First-principles data

Q: What does rVV10 give for NiMgS2 in P-4m2?
A: The cell volume per atom is 19.2 Å^3/atom.

Task: estimate the r2SCAN meta-GGA result for Au2InAlS2Se2 in C2 (-1% isotropic strain within the (010) plane).
Answer: cell volume per atom 24.7 Å^3/atom

Q: What does MACE-MPA-0+D3(BJ) (machine-learned potential) give for Sc2O2S in P-3m1?
A: The cell volume per atom is 13.4 Å^3/atom.
When Sc2O2S (P63/mmc) is measured, the volume is 13.43 Å³/atom (diffraction).

Q: What does DFT (PBEsol) give for CsBaCO3F in P-6m2?
A: The cell volume per atom is 19.3 Å^3/atom.

Task: estimate the MACE-MPA-0 (machine-learned potential) result for alpha-Ti in P63/mmc.
Answer: cell volume per atom 17.3 Å^3/atom
Measurements on it find a volume of 17.66 Å³/atom (diffraction).

Task: estimate the r2SCAN meta-GGA result for LaLuNSeF in C2/m.
Answer: cell volume per atom 20.4 Å^3/atom

Task: estimate the PET-OMAD-S+D3(BJ) (machine-learned potential) result for Sr4Br3Cl5 in Pm.
Answer: cell volume per atom 29.4 Å^3/atom

Task: estimate the DFT-LDA result for CaScZn4 in Pmmm (+2% isotropic strain within the (001) plane).
Answer: cell volume per atom 18.0 Å^3/atom

Q: What does r2SCAN meta-GGA give for Sr2AlO3H in I4mm (P = 3 GPa)?
A: The cell volume per atom is 12.6 Å^3/atom.

Q: What does SevenNet-0+D3(BJ) (machine-learned potential) give for CsLaS2 in R-3m?
A: The cell volume per atom is 31.9 Å^3/atom.

Task: estimate the mBEEF result for TiTa3Si2 in Fmm2.
Answer: cell volume per atom 15.5 Å^3/atom

Task: estimate the PET-OMat-S (machine-learned potential) result for Ag4TeS7 in P1 (+1.2% isotropic strain within the (001) plane).
Answer: cell volume per atom 24.4 Å^3/atom